| Formula | Symmetry | System | Theory | Remark | Result | experiment |
|---|---|---|---|---|---|---|
| MgZrCo | Cmcm | at 3 GPa | vdW-DF3-opt1 | - | density of states within about 0.2 eV of the Fermi energy 0.675 states/eV per atom | - |
| Fr2NaGaCl6 | Fm-3m | - | r2SCAN+D3(BJ)-ATM | - | E_form -1.95 eV per atom | - |
| Ti₂Ag | I4/mmm | +2% uniaxial strain along [100], other dimensions held | EAM (force field) | - | frequency of the lowest Γ-point optical mode (negative values denote imaginary frequencies) 106.5 cm^-1 | - |
| PtAu3 | P4/mmm | - | MACE-MPA-0 (machine-learned potential) | without LO-TO splitting | highest Γ-point phonon frequency 140 cm^-1 | - |
| KGeNO | Pmmn | - | MACE-MPA-0 (machine-learned potential) | - | frequency of the lowest Γ-point optical mode (negative values denote imaginary frequencies) -423.2 cm^-1 | - |
| NbZr₂TiN₄ | Pmm2 | - | PBEsol | - | Debye temperature from elastic wave velocities 722.2 K | - |
| beryllium oxide (BeO) | Pm-3n | - | LDA | - | volume 8.1 Å³/atom | BeO (P63mc): volume = 6.90 Å³/atom (diffraction) |
| In₂TiAlSb₂P₂ | P1 | - | PBEsol | - | magnetization M 0.11 μB/atom | - |
| Mg₂CdO₃ | P4/nmm | - | RPA@r2SCAN | - | E_form -2.38 eV per atom | - |
| Ni4N | Pm-3m | +1.2% biaxial strain in the (001) plane | WC | - | density of states within about 0.2 eV of the Fermi energy 1.686 states/eV per atom; spin polarization around the Fermi energy -45.95 %; highest spin moment of any atom 0.658 μB; E(ε) − E(0) 4.298 meV atom⁻¹; average in-plane normal stress (+ tensile, − compressive) 4.933 GPa | - |
| CsAgI₂ | P4/nmm | - | r2SCAN | - | theoretical min. direct gap 2.415 eV | - |
| SnSi₃CGe₃ | R3m | - | MACE-MPA-0 (machine-learned potential) | - | E_form 0.22 eV per atom | - |